[DFT-r2SCAN] Y2NiSn6 (Cmmm): incompressibility = 69 GPa
[DFT-HSE06] GaAl3O6 (Pna21): calculated E_g^dir = 5.93 eV, calculated fundamental gap including spin–orbit effects = 5.93 eV, density = 4.46 g/cm^3, E_hull (compound itself excluded from the hull) = 20 meV per atom [measured: GaAl3O6 (alloy, R-3c): band gap 7.88 eV (film, XPS energy-loss onset)]
[r2SCANh] MgHfGe3O9 (R-3), neutral O vacancy, O-rich: E_form = 5.46 eV
[r2SCAN+rVV10] TlHf2BTe2 (P-3m1, trigonal): atomic volume = 23.4 Å³ per atom
[DFT-r2SCAN] RbSc15O4 (P-3m1, trigonal): density = 3.43 g/cm^3, E_hull (compound itself excluded from the hull) = 69 meV per atom, cohesion energy = 4.84 eV per atom, Fermi-level density of states = 0.54 per eV per atom
[PBE0] scandium orthoaluminate perovskite (Pnma, orthorhombic): calculated E_g^dir = 7.54 eV, density = 4.31 g/cm^3, E_hull (compound itself excluded from the hull) = 25 meV per atom [measured: density 4.28 g/cm³ (perovskite)]
[r2SCAN+rVV10] Bi4TeSe5 (P2/m, monoclinic): shear modulus = 20 GPa, Young's modulus = 50 GPa
[DFT-r2SCAN] KBe2(BO3)F2 (R32), (10-14) surface: surface energy per unit area = 0.54 J/m^2
[r2SCAN+U] Mn2Ti3SnO12 (P21) (remark: the magnetic order is undecided): maximum magnetic moment on an individual atom = 2.59 μ_B, magnetization = 0.38 T, min(E_non-FM) − E_FM = 0.0 meV per magnetic atom
[DFT-HSE06] AgCuZnSiTe4 (I-4, tetragonal): calculated E_g^dir = 1.64 eV, calculated fundamental gap including spin–orbit effects = 1.43 eV, density = 5.66 g/cm^3, E_hull (compound itself excluded from the hull) = -14 meV per atom
[DFT-r2SCAN] Ba2MgUO6 (Fm-3m, cubic): magnetic moment per atom = 0.00 μ_B/atom
[DFT-r2SCAN] Mn3Bi2S2 (I213, cubic): incompressibility = 41 GPa
[r2SCAN+rVV10] Pd2OsTe6 (P-31m, trigonal): density = 8.84 g/cm^3, E_hull (compound itself excluded from the hull) = 75 meV per atom, cohesion energy = 3.82 eV per atom, Fermi-level density of states = 0.58 per eV per atom
[DFT-r2SCAN] Fe2TcTl (Cmcm): enthalpy of formation = 0.12 eV per atom
[DFT-r2SCAN] (01-13)-oriented Al2Ti4N3 surface (P-3m1, trigonal): electron work function = 3.39 eV
[DFT-r2SCAN] scheelite calcium wolframate: shear modulus = 38 GPa, Young's modulus = 100 GPa [measured: shear modulus 37 GPa, Young's modulus 96 GPa]
[DFT-r2SCAN] lithium zirconium oxide (Fddd, orthorhombic): self-trapping energy E_ST for electrons = 0.77 eV, electron polaron level below the CBM = 2.20 eV, E_CBM − E_level for an electron self-trapped on zirconium = 2.20 eV
[DD-RSH-CAM with spin-orbit coupling] CaC2-type barium dioxide: calculated electronic band gap = 5.63 eV
[DFT-r2SCAN] Os3Ga2As5 (I4/mmm, tetragonal): atomic volume = 16.5 Å³ per atom
[DFT-r2SCAN] AgIrO3 (Pmma): atomic volume = 12.2 Å³ per atom
[DFT-r2SCAN] CsPr5Ru9Ir3Si10Bi2 (Pmm2, orthorhombic): atomic volume = 19.4 Å³ per atom
[the study of adsorption in HSE06 (starting from r2SCAN's structures)] (001)-oriented TiGeSb surface (P4/nmm, tetragonal): chlorine adsorption energy calculated with the HSE06 hybrid functional = -0.57 eV
[r2SCAN+rVV10] (111)-oriented Pt4CuAg3 surface (P2/m, monoclinic): surface energy per unit area = 1.74 J/m^2
[r2SCAN+D4] Sb4Te (R-3m, rhombohedral): enthalpy of formation = -0.02 eV per atom